1. alpha-cobalt sulfate: r2SCAN+U atomic volume 11 Å³/atom [measured: CoSO4 (Pnma): volume = 11.45 Å³/atom (diffraction)]
2. ZnBe2Se3 (P3m1): r²SCAN atomic volume 19 Å³/atom